DFT results

[DFT (PBE)] CePtSi₂ (space group Cmcm, no. 63): spin polarization near the Fermi level = 49.11 %, largest local magnetic moment (spin contribution) = 0.348 μB [experiment: ordered moment = 0.45 μB (for Ce, averaged over a spin-density wave, at 0.3 K, by neutron diffraction, on a polycrystal)]